Computed values

IrCo2NiGa4 (space group R-3m) by HSE12s (remark: doubtful) → volume per atom 13.1 A^3/atom
Pb5GeSe3S3 (space group P4/mmm, no. 123) by PET-MAD-S 1.6 (machine-learned potential) → volume per atom 27.2 A^3/atom
FeNiAl2 (space group P4/mmm, no. 123) by EAM (force field) → volume per atom 13.3 A^3/atom
InGaS3 (space group P61, no. 169) by HSE06 hybrid DFT → volume per atom 24.1 A^3/atom
A15 V3Si (space group Pm-3n), +0.75% uniaxial strain along [111] by DFT (PBEsol) → volume per atom 12.6 A^3/atom [observed: unstrained V3Si (Pm-3n): volume = 13.30 Å³/atom (diffraction)]
Mo2Sb3 (space group R-3c, no. 167) by DFT (PBEsol) → volume per atom 22.3 A^3/atom
TiPt5P (space group P4/mmm, no. 123), biaxially strained by +3% in the (001) plane by DFT (PBEsol) → volume per atom 15.4 A^3/atom
B6P2AsSb3 (space group P3m1, no. 156) by DFT (PBEsol) → volume per atom 15.0 A^3/atom
Fe4Pt3Ni (space group Pmmm) by GAM → volume per atom 13.7 A^3/atom
Mg2Co2Ga3 (space group C2/m, no. 12), biaxially strained by +2% in the (001) plane by DFT (PBEsol) → volume per atom 15.6 A^3/atom
TiTaCo (space group Fmmm, no. 69), biaxially strained by +4.5% in the (010) plane by EAM (force field) → volume per atom 16.3 A^3/atom
SrCu2Se2 (space group C2/c) by PET-OMat-S (machine-learned potential) → volume per atom 23.4 A^3/atom
Co6AlGa (space group P4/mmm, no. 123), biaxially strained by +1.5% in the (110) plane by DFT (PBEsol) → volume per atom 11.1 A^3/atom
C7H8S (space group P21), at 6 GPa by HSE06+D3 → volume per atom 8.0 A^3/atom
PbS (space group R3m, no. 160) by r2SCAN+rVV10 → volume per atom 31.0 A^3/atom [observed: PbS (Fm-3m): volume = 25.86 Å³/atom (120 K, diffraction)]
Tl2SnF2Cl4 (space group C2/m, no. 12), biaxially strained by +2% in the (001) plane by rev-vdW-DF2 → volume per atom 25.2 A^3/atom
Hf3Pt (space group Cmcm, no. 63) by HSE06 hybrid DFT → volume per atom 20.9 A^3/atom
BaCrS2 (space group P4/nmm, no. 129), all spins aligned parallel by DFT (PBEsol) → volume per atom 23.0 A^3/atom
BaCeGe2 (space group Cmcm, no. 63) by PET-OMat-S (machine-learned potential) → volume per atom 29.6 A^3/atom
In2Ga3Al2Sb7 (space group R3m, no. 160) by PET-OMat-S (machine-learned potential) → volume per atom 31.9 A^3/atom
V3PdCu (space group I4mm, no. 107), biaxially strained by +1.5% in the (001) plane by r2SCAN meta-GGA → volume per atom 13.4 A^3/atom
Hf4VCN4 (space group I4mm, no. 107) by r2SCAN meta-GGA → volume per atom 11.2 A^3/atom
cinnabar-type HgSe (space group P3221, no. 154) by r2SCAN+D3(BJ) → volume per atom 26.4 A^3/atom [observed: HgSe (F-43m): volume = 28.15 Å³/atom (diffraction)]
In2GaTe2S (space group P4mm, no. 99) by r2SCAN+D3(BJ) → volume per atom 28.5 A^3/atom
Lu3Pb7 (space group Cmmm, no. 65) by MACE-MPA-0 (machine-learned potential) → volume per atom 28.1 A^3/atom
LiMgPtAs (space group F-43m) by HSE06 hybrid DFT → volume per atom 15.1 A^3/atom
Ta6CrOsRu4 (space group Immm, no. 71), external pressure of 6 GPa by DFT (PBEsol) → volume per atom 15.0 A^3/atom
In2Ga2BAs5 (space group R3m), -3% biaxial strain in the (0001) plane by r2SCAN meta-GGA → volume per atom 22.2 A^3/atom
Co3RuAl4 (space group Im-3m) by MS-B86bl → volume per atom 12.0 A^3/atom
As2Se3S (space group Cm, no. 8) by rVV10 → volume per atom 25.2 A^3/atom
Rb2GeSe2O8 (space group R-3m, no. 166) by OFR2 → volume per atom 15.2 A^3/atom
BaCu2TiS4 (space group I222, no. 23), external pressure of 4.5 GPa by N12 → volume per atom 20.0 A^3/atom